DFT (PBEsol) gives Ba₂RuRhGe₂ (space group P4̄m2) a lattice constant a of 4.291 Å and a lattice constant c of 8.300 Å.

r2SCAN+D3(BJ) gives PdSnSe₄ (space group P2/m) a lattice constant a of 5.590 Å, a lattice constant b of 3.793 Å, a lattice constant c of 6.512 Å, a density of 6.509 g/cm³, a mean distance to the nearest neighbour of 2.560 Å and a β of the conventional cell of 91.40 °.

hybrid DFT (HSE06) gives Ba₂SiSSe₃ (space group P2₁/m) a lattice constant a of 6.973 Å, a lattice constant b of 7.051 Å, a lattice constant c of 9.136 Å and a β of the conventional cell of 108.5 °.

DFT (r2SCAN) gives Ag substituting for Bi (next to 6 Cu) in AuCu₅Sn₄Bi₂ (space group P3m1) (1 in every 6 substituted) a lattice constant a of 4.230 Å, a lattice constant c of 15.48 Å, a mean distance from the doped site to its 6 nearest neighbours of 2.715 Å and a change in volume per atom of -1.607 %.

DFT (PBEsol) predicts that Mo substituting for W in WFePt₂ (space group P4/mmm) (1 in every 8 substituted) has a lattice constant a of 2.716 Å, a lattice constant c of 7.734 Å, a mean distance from the doped site to its 12 nearest neighbours of 2.747 Å and a change in volume per atom of -0.179 %.

r2SCAN+D3(BJ) predicts that indium(II) telluride (space group C2/m) has a lattice constant a of 18.55 Å, a lattice constant b of 4.319 Å and a lattice constant c of 11.06 Å.

DFT (r2SCAN) gives Ge substituting for B in SrB₂PtO₆ (space group R3̄) (25% Ge doping) a lattice constant a of 5.004 Å, a lattice constant c of 16.69 Å, a mean distance from the doped site to its 3 nearest neighbours of 1.782 Å and a change in volume per atom of 4.643 %.

hybrid DFT (HSE06) gives IrSbTe (space group P213) a lattice constant a of 6.403 Å, a density of 11.17 g/cm³, a mean distance to the nearest neighbour of 2.650 Å and a mean distance from Te to its 4 nearest neighbours of 2.695 Å. In experiments on it, a = 6.397 Å (pyrite type, 298 K, ordered) and the density is 11.2 g/cm³ (pyrite type, 298 K, ordered, X-ray density).

DFT (r2SCAN) predicts that Co substituting for Ag in ordered Ag₂S₀.₅Se₀.₅ (space group P4mm) (1 in every 16 substituted) has a lattice constant a of 5.802 Å, a lattice constant c of 4.115 Å, a mean distance from the doped site to its 6 nearest neighbours of 2.634 Å and a change in volume per atom of -2.038 %.

DFT (r2SCAN) predicts that SrAuP (space group Immm) has a lattice constant a of 4.336 Å, a lattice constant b of 7.533 Å and a lattice constant c of 8.517 Å.

hybrid DFT (HSE06) predicts that F substituting for O (site 5 of 5) in Li4TeO5 (space group P-1) (1 in 20) has a lattice constant a of 5.131 Å, a lattice constant b of 5.297 Å, a lattice constant c of 7.727 Å, a mean distance from the doped site to its 6 nearest neighbours of 2.140 Å and a change in volume per atom of 2.840 %.

hybrid DFT (HSE06) gives Se substituting for S (next to 5 Pb and 1 Sn) in Pb₆SnS₇ (space group R3̄) (14.3% Se doping) (remark: doubtful: the cells may differ in a second way, such as a distortion that only some of them made, so their differences needn't come from the stated change) a lattice constant a of 11.21 Å, a lattice constant c of 10.41 Å and a change in volume per atom of 2.274 %.

DFT (r2SCAN) gives Hf substituting for Al in orthorhombic silver aluminium oxide (1 in every 8 substituted) a lattice constant a of 5.486 Å, a lattice constant b of 7.020 Å, a lattice constant c of 5.503 Å, a mean distance from the doped site to its 4 nearest neighbours of 1.950 Å and a change in volume per atom of 4.037 %.

DFT (PBEsol) predicts that VTl2F4 (space group I4/mmm) has a lattice constant a of 4.044 Å, a lattice constant c of 14.31 Å, a density of 7.598 g/cm³, a mean distance to the nearest neighbour of 2.258 Å and a mean distance from V to its 6 nearest neighbours of 2.021 Å.

DFT (r2SCAN) gives Te substituting for Se (4-fold site) in Rh₄InSe₈ (space group I4̄m2) (1 in every 16 substituted) a lattice constant a of 7.473 Å, a lattice constant c of 10.84 Å, a mean distance from the doped site to its 4 nearest neighbours of 2.687 Å and a change in volume per atom of 1.526 %.

DFT (PBEsol) predicts that Mg substituting for Mn in MnNi₆Sb (space group P6̄m2) (25% Mg doping) (remark: not the ground state) has a lattice constant a of 5.118 Å, a lattice constant c of 4.138 Å, a mean distance from the doped site to its 12 nearest neighbours of 2.596 Å and a change in volume per atom of 0.758 %.

DFT (r2SCAN) predicts that Sc2InN3 (space group P2/m) has a lattice constant a of 5.585 Å, a lattice constant b of 3.221 Å and a lattice constant c of 7.878 Å.

DFT (PBEsol) predicts that ordered ZnS₀.₅Se₀.₅ (space group Pmn2₁) has a lattice constant a of 3.888 Å, a lattice constant b of 7.785 Å, a lattice constant c of 5.488 Å, a density of 4.834 g/cm³, a mean distance to the nearest neighbour of 2.349 Å and a mean distance from Zn to its 4 nearest neighbours of 2.382 Å.

DFT (PBEsol) gives PtMn (space group P4/mmm) (remark: not the ground state) a lattice constant a of 2.865 Å and a lattice constant c of 3.510 Å. In the lab, PtMn (P4/mmm) shows a = 2.83, c = 3.66 Å (diffraction).

DFT (r2SCAN) gives CdHgZn₃Te₅ (space group P1) a lattice constant a of 4.434 Å, a lattice constant b of 6.317 Å and a lattice constant c of 11.75 Å.

hybrid DFT (HSE06) gives Sb substituting for Pb in a sheet of CaPb₂O₂Cl₂ (1 in every 10 substituted) a lattice constant a of 3.898 Å, a lattice constant b of 12.74 Å, a height between the outermost atoms of 3.795 Å, a mean distance from the doped site to its 3 nearest neighbours of 2.134 Å and a change in area per atom of 0.383 %.

DFT (r2SCAN) gives AuCu₂SiS₄ (space group I4̄2m) a lattice constant a of 5.422 Å, a lattice constant c of 10.09 Å, a density of 5.380 g/cm³, a mean distance to the nearest neighbour of 2.221 Å and a shortest distance between two atoms of 2.142 Å.

hybrid DFT (HSE06) predicts that Cu substituting for Zn in ZnAl2Se3Te (space group P1) (1 in 5) has a lattice constant a of 5.719 Å, a lattice constant b of 5.746 Å, a lattice constant c of 6.749 Å, a mean distance from the doped site to its 4 nearest neighbours of 2.486 Å and a change in volume per atom of -0.374 %.

DFT (r2SCAN) gives Ti₂Zn₃Al₃ (space group Pmmm) a lattice constant a of 3.911 Å, a lattice constant b of 3.941 Å and a lattice constant c of 7.735 Å.

DFT (r2SCAN) gives vanadium substituting for Cr in MgCrPd₆ (space group Pmmm) (1 in every 4 substituted) a lattice constant a of 3.909 Å, a lattice constant b of 3.909 Å, a lattice constant c of 7.810 Å, a mean distance from the doped site to its 12 nearest neighbours of 2.727 Å and a change in volume per atom of -0.261 %.

DFT (r2SCAN) predicts that Sc substituting for Ti in Ta₅Ti₂C₇ (space group R3̄m) (25% Sc doping) has a lattice constant a of 3.146 Å, a lattice constant c of 53.94 Å, a mean distance from the doped site to its 6 nearest neighbours of 2.308 Å and a change in volume per atom of 1.387 %.

DFT (r2SCAN) predicts that VMoPt₁₄ (space group P4/mmm) has a lattice constant a of 5.523 Å and a lattice constant c of 7.942 Å.

DFT (r2SCAN) predicts that P substituting for Sb in ordered AlAs₀.₇₅Sb₀.₂₅ (space group Amm2) (1 in every 4 substituted) has a lattice constant a of 4.075 Å, a lattice constant b of 16.28 Å, a lattice constant c of 11.51 Å, a mean distance from the doped site to its 4 nearest neighbours of 2.401 Å and a change in volume per atom of -2.279 %.

DFT (r2SCAN) gives InGaAlP₃ (space group Pm) a lattice constant a of 6.883 Å, a lattice constant b of 3.962 Å and a lattice constant c of 9.710 Å.

DFT (r2SCAN) gives sodium tetrabromogallate (space group Pnma) a lattice constant a of 13.88 Å, a lattice constant b of 7.509 Å and a lattice constant c of 7.557 Å.

DFT (PBEsol) gives PuOsB4 (space group Cmmm) (remark: not the ground state) a lattice constant a of 7.326 Å, a lattice constant b of 9.385 Å, a lattice constant c of 3.490 Å, a density of 13.22 g/cm³, a mean distance to the nearest neighbour of 1.981 Å and a mean distance from Os to its 10 nearest neighbours of 2.322 Å.

DFT (r2SCAN) predicts that Ge substituting for Bi (site 1 of 2) in Ni₂InBi (space group P6̄m2) (1 in every 9 substituted) has a lattice constant a of 5.350 Å, a lattice constant c of 8.547 Å, a mean distance from the doped site to its 6 nearest neighbours of 2.528 Å and a change in volume per atom of -1.692 %.